We ran PBE on a (112̄0) slab of trigonal Ge₂Si₃Sn (space group P3m1, no. 156) (6.1 Å film, hydrogen-capped) and found that its distance between the film's outermost nuclei other than H is 4.376 Å and its shortest distance between two atoms other than H is 2.371 Å.

We ran PBE on a fluorine-on-oxygen substitution (FO) in cubic O₃W (space group Pm3̄m, no. 221) (1 in 24) (remark: doubtful) and found that its substitution energy is -1.56 eV.

When a tantalum-on-titanium substitution (TaTi) in n = 2 Ruddlesden–Popper O₇Sr₃Ti₂ (1 in 4) is calculated with PBEsol, the theoretical gap between filled and empty levels is 0.000 eV.

We ran PBE on hexagonal Co₃GaTi₂ (space group P6₃/mmc, no. 194) and found that its volume is 12.8 Å³/atom.

We ran LDA on Se substituting for B in CrB-type NbB (space group Cmcm) (1 in 14) and found that its density of states within about 0.4 eV of the Fermi level is 0.315 states/eV per atom.

We ran PBE on tetragonal ordered SnAs₀.₅P₀.₅ (space group P4/mmm, no. 123) (remark: doubtful: it includes the strain energy of another functional's geometry) and found that its energy of mixing from SnP and SnAs in the Fm-3m structure is 14.39 meV/atom.

When a 2D form of hexagonal S₂W (space group P6₃/mmc, no. 194) (3 layers) is calculated with PBE+D3(BJ), the theoretical band gap is 1.13 eV. Experiment gives S2W (P63/mmc) a band gap of 2.38 eV (nanostructure, 1 layer, 300 K, scanning tunnelling spectroscopy).

We ran PBEsol on a (110) slab of tetragonal F₄LiV (space group I4₁/a, no. 88) (6.9 Å film) and found that its mean distance to the nearest neighbour is 1.920 Å, its distance between the film's outermost nuclei is 5.722 Å and its shortest distance between two atoms is 1.854 Å.